monoclinic lanthanum orthotantalate, (001) slab, 3.8 Å thick layer / revPBE / ionization potential 5.75 eV
ZnTe (F-43m), (110) surface, 10.9 Å film / HSEsol / ionization potential 5.80 eV [experimental value: ionisation energy 5.75 eV ((110) face)]
gallium(III) antimonide-I, (110) slab, 10.7 Å thick layer / DFT (LDA) / ionization potential 4.67 eV [experimental value: ionisation energy 4.76 eV (single crystal, (110) face, photoelectric threshold)]
MnNiCl4, sheet / revPBE / ionization potential 6.31 eV
WSSe, sheet / DFT (PBE) / ionization potential 5.33 eV
barium disulfide (BaS2) (No. 63), (001) slab, 15.0 Å thick layer / PBE+D3(BJ) / ionization potential 3.56 eV
Sn4S5Se3, sheet / DFT (PBE) (remark: doubtful) / ionization potential 6.17 eV
tetragonal SrTiO3 (I4/mcm), (100) surface, 5.5 Å film / DFT (PBE) / ionization potential 5.48 eV [experimental value: SrTiO3 (cubic perovskite, Pm-3m): ionisation energy 7.5 eV ((001) face, photoelectron spectroscopy)]
Mg4H2O5 (P-3m1), sheet, 1 layer / DFT (LDA) / ionization potential 3.84 eV
BiSb3Te6 (Cm), sheet, 2 layers / PBE+D3(BJ) / ionization potential 4.72 eV
titanium(IV) oxide-II (No. 60), (100) slab, 9.1 Å thick layer / DFT (PBEsol) / ionization potential 7.78 eV [experimental value: TiO2 (anatase, I41/amd): ionisation energy 7.3 eV (valence band maximum relative to vacuum)]
NaSb (No. 14), (001) slab, 11.0 Å thick layer / DFT (PBEsol) / ionization potential 3.49 eV